At the r2SCAN meta-GGA level, orthorhombic CdNb [Pmma, #51] (+1% (001) biaxial strain) shows a unit-cell parameter a of 4.903 Å, a cell parameter along the b axis of 2.913 Å, a cell length c of 5.403 Å, a mass per unit volume of 8.836 g/cc, a nearest-neighbor distance averaged over all atoms of 2.834 Å and a d_min(Cd–first shell) of 2.877 Å. At the DFT-LDA level, monoclinic BiGeSbTe4 [C2/m, #12] (-1% (010) biaxial strain) (remark: doubtful: the average over energy may be far from the value at the Fermi level itself, and can even change the other way) shows an average DOS within approximately ±0.4 eV of the Fermi level of 0.442 states/eV per atom. At the DFT (PBE) level, tetragonal AlGaN3Sc [I4mm, #107] (+3% [110] uniaxial strain, lateral dimensions fixed) (remark: doubtful) shows a me* of 0.31 m_0. According to rev-vdW-DF2, trigonal SSeZr [P-3m1, #164] (external pressure of 2 GPa) has a second-order elastic constant C44 of 19.25 GPa. At the r2SCAN meta-GGA level, hexagonal AsV [P63/mmc, #194] shows an average DOS within approximately ±0.2 eV of the Fermi level of 0.688 states/eV per atom. According to DFT (PBEsol), Ca2HfPbO6 [P4/mmm] (on the lattice of Ca2TiPbO6) (remark: doubtful) has a hole effective mass mh* harmonically averaged over directions of 0.557 m_0. Experiment gives unstrained AgCl (Fm-3m) a highest zone-centre phonon of 105 cm⁻¹ (290 K, far-infrared reflection). According to GFN1-xTB (tight binding), B1 AgCl (+2.4% biaxial strain in (111), no Poisson relaxation) (remark: without LO-TO splitting) has a top zone-centre optical mode of 100 1/cm. At the DFT (PBE) level, trigonal AlBP2 [P3m1, #156] (-2% (0001) biaxial strain) shows a calculated electronic band gap of 0.35 eV. At the PBE+D3(BJ) level, AlScO3 [P3m1] shows a me* of 0.45 m_0. At the PET-OMat-S (machine-learned potential) level, W2CoNi [P4/mmm] (remark: not the ground state) shows a heat of formation of 0.23 eV per atom. According to DFT (PBE), Al2PAs [R3m] (+1.2% biaxial strain in the (0001) plane) has an energy difference ΔE with respect to the unstrained lattice of 3.299 meV atom⁻¹ and an average in-plane normal stress (+ tensile, − compressive) of 1.942 GPa. At the DFT (PBE) level, orthorhombic InN4Sc3 [Cmmm, #65] (+2% [001] uniaxial strain, lateral dimensions fixed) shows a hole effective mass mh* harmonically averaged over directions of 0.413 m_0, an energy difference ΔE with respect to the unstrained lattice of 5.367 meV atom⁻¹ and a σ_uniaxial (tensile > 0) of 7.337 GPa. At the r2SCAN meta-GGA level, In3AlP4 [P-43m] (-1.2% biaxial strain in the (001) plane) shows a hole effective mass mh* harmonically averaged over directions of 0.265 m_0, an energy difference ΔE with respect to the unstrained lattice of 2.313 meV atom⁻¹ and an average in-plane normal stress (+ tensile, − compressive) of -1.284 GPa. At the r2SCAN meta-GGA level, monoclinic HfN7Ti6 [C2/m, #12] (ε_[001] = -0.8%, uniaxial) shows a d_max from N to its first coordination shell of 2.205 Å and an average transverse strain of 0.204 %. Measurements on GeO2 (P42/mnm) find a volume of 9.20 Å³/atom (diffraction). According to MACE-MPA-0 (machine-learned potential), tetragonal GeO2 [I41/amd, #141] has a cell volume per atom of 10.8 Å^3/atom. At the DFT (PBE) level, tetragonal BaHf2O6Sr [P4/mmm, #123] (-1% (001) biaxial strain) shows a calculated min. direct gap of 3.877 eV. According to r2SCAN+rVV10, rhombohedral CNTiW [R3m, #160] (remark: doubtful: it includes the strain energy of another functional's geometry) has a heat of formation of -0.82 eV per atom. At the SCAN level, TiBiFe2O6 [R3] (at 12 GPa) shows a magnetic moment of 0.02 Bohr magnetons per atom. According to Tersoff (force field), wurtzite BeO (+2.4% (10-10) biaxial strain) has a lowest optical-branch frequency at the BZ center (negative for an imaginary mode) of 395.9 1/cm. According to DFT (PBE), orthorhombic DyFe4Zn8 [Fmmm, #69] has a cell volume per atom of 14.8 Å^3/atom. At the DFT (PBEsol) level, Al2AsSb [P3m1] (remark: doubtful) shows a cell volume per atom of 26.0 Å^3/atom. According to GFN1-xTB (tight binding), trigonal C8HfSi7 [P3m1, #156] (remark: doubtful) has a me* of 3.51 m_0. At the DFT (PBEsol) level, orthorhombic O6Pb2TiZr [Pmm2, #25] (+0.5% (100) biaxial strain) shows a cell volume per atom of 13.6 Å^3/atom. According to HSE06@PBE, tetragonal Al2LaO6Y [I-42m, #121] (ε_[100] = +0.8%, uniaxial) has a calculated min. direct gap of 5.477 eV.